MACE-MPA-0+D3(BJ) (machine-learned potential) run on MgO6Sn5 in Cm finished: Hill-averaged shear modulus G_H = 16.24 GPa, VRH Young's modulus = 43.85 GPa, polycrystalline Poisson's ratio ν (Hill average) = 0.350, polycrystalline P-wave velocity = 3.572 km/s, v_t (polycrystal) = 1.716 km/s, Debye characteristic temperature from elastic data = 219.5 K
PBE run on AgF2Li in Pmn2_1 finished: relative energy E_rel (reference: I-42d structure) = -4.92 meV per atom
HSE06@PBE run on HgS6Zn5 in Pm, using the HgZn5Se6 cell parameters finished: calculated minimum direct band gap = 1.886 eV
PBEsol run on Al4BN6Sc in P3m1, P = 1.5 GPa finished: calculated band-gap energy = 2.37 eV
EAM (force field) run on AuPt in R-3m, (0001)-plane biaxial strain: -1.6% finished: energy relative to the unstrained structure = 6.994 meV per atom, mean in-plane stress (negative in compression) = -4.050 GPa
LDA run on Al2GaN3 in P3m1, ordered, space group P3m1, 33% unlike pairs finished: relative energy taking the P3m1 atomic ordering with 17% unlike-species pairs as zero = 1.023 meV per atom
LDA run on CsNaCl2 in R-3m, -1.5% biaxial strain in the (0001) plane finished: energy relative to the unstrained structure = 1.136 meV per atom, mean in-plane stress (negative in compression) = -0.432 GPa
PBEsol run on Al2CoNi2Ti in P3m1, (0001)-plane biaxial strain: +2% finished: V/N = 12.4 Å^3/atom
r2SCAN run on GeMoSi in I4mm finished: ΔE_f = -0.25 eV/atom
HSE03 run on ordered InSe0.5S0.5, two-dimensional crystal, isotropic in-plane strain of -2% (remark: doubtful) finished: VBM depth below vacuum = 6.77 eV
PBE+D3(BJ) run on AlB5N6 in R32, +1.6% uniaxial strain along [11-20] finished: lattice parameter a = 4.528 angstrom, c-axis lattice parameter = 19.29 angstrom, crystal density = 2.377 g/cc, average distance from each atom to its closest neighbor = 1.490 angstrom, min. B–1NN distance = 1.415 angstrom, maximum first-shell bond length around boron = 1.532 angstrom
WC run on rock-salt lithium chloride in Fm-3m finished: calculated minimum direct band gap = 6.250 eV; vs measured: optical gap = 8.6 eV (lowest absorption peak)
SevenNet-l3i5 (machine-learned potential) run on Ga2InLuO6 in P-3m1 finished: Hill-averaged shear modulus G_H = 73.16 GPa, VRH Young's modulus = 191.5 GPa, C11 = 250.1 GPa, C12 = 123.4 GPa, C13 = 127.8 GPa, C33 = 245.4 GPa
r2SCAN run on Ti3Pd in Pm-3m finished: V/N = 16.3 Å^3/atom
PET-MAD-S 1.6 (machine-learned potential) run on CsGaO2 in Fd-3m, P = 15 GPa finished: V/N = 16.4 Å^3/atom
MEAM (force field) run on Co3Fe4Mn in Pm, -1.5% uniaxial deformation along [001], cell otherwise fixed finished: energy relative to the unstrained structure = -1.975 meV per atom, applied uniaxial stress (σ > 0 for tension) = -4.576 GPa
PBE run on beta-sodium disulfide, -1% uniaxial strain parallel to [0001] finished: V/N = 22.4 Å^3/atom; vs measured: unstrained NaS (R-3m): volume = 26.23 Å³/atom (diffraction)
PBE+D3(BJ) run on HgZnTe2 in P-4m2 finished: calculated band-gap energy = 0.00 eV
RPBE run on ordered Sn0.25Ge0.75 in P-3m1, (0001)-plane biaxial strain: -1.6% finished: V/N = 26.9 Å^3/atom
r2SCAN run on BiCu4In in P-6m2, P = 4 GPa finished: calculated band-gap energy = 0.00 eV
HSE06@PBE run on HfMoO5 in Pmn2_1, +2.4% uniaxial strain parallel to [010] finished: calculated minimum direct band gap = 2.356 eV
r2SCANh run on half-Heusler TiPtGe in F-43m, +2.4% uniaxial strain along [001], other dimensions held finished: calculated band-gap energy = 1.56 eV
rigid-ion Morse (force field) run on BaTiO3 in Amm2, -0.75% biaxial strain in the (010) plane (remark: doubtful) finished: energy relative to the unstrained structure = 1.602 meV per atom, mean in-plane stress (negative in compression) = -2.697 GPa
PET-OMat-S (machine-learned potential) run on AlAuC2Mn6 in P4/mmm (remark: without LO-TO splitting) finished: maximum zone-center phonon frequency (no LO-TO splitting) = 671 cm-1